First-principles data

DFT-r2SCAN predicts that CsCo₂Se₂ [I4/mmm] has a formation energy of -0.6 eV/atom.

DFT-HSE06 gives BaSrAlO₂(BO₃) [P4bm] a theoretical least direct gap of 4.90 eV.

DFT-r2SCAN predicts that Mn₆Co₄Ga₂Al₃ [I4/mmm] has a strain at the best match to Fe(001) that keeps its symmetry of 1.4 %, a smallest cell that fits Fe(001) within 2% of 8.00 Å² and a strain at the best simple match to Fe(001) of 1.4 %.

DFT-r2SCAN predicts that SrHfO₃ (strontium hafnium oxide) [Pnma] has a formation energy of -3.7 eV/atom. In experiments on it, the formation enthalpy is -3.697 eV/atom (298 K, Kubaschewski's thermochemical tables).

DFT-r2SCAN predicts that alpha-chromic oxide has a formation energy of -2.5 eV/atom. Experimentally, it has a formation enthalpy of -1135 kJ/mol (298.15 K).

DFT-PBE predicts that Mn₂Ni₃Ge [I4/mmm] has a formation energy of -0.2 eV/atom.

r2SCAN+U gives RbFeF3 [Cmmm] a theoretical least direct gap of 3.36 eV.

DFT-r2SCAN predicts that Mn6CrO7 [I-4m2] has a largest atomic moment of 3.85 μB, a magnetisation of 0.00 T, a size of the spin polarisation at Fermi level of 0.0 % and a lead of parallel spins over the best other order of -275 meV per magnetic atom.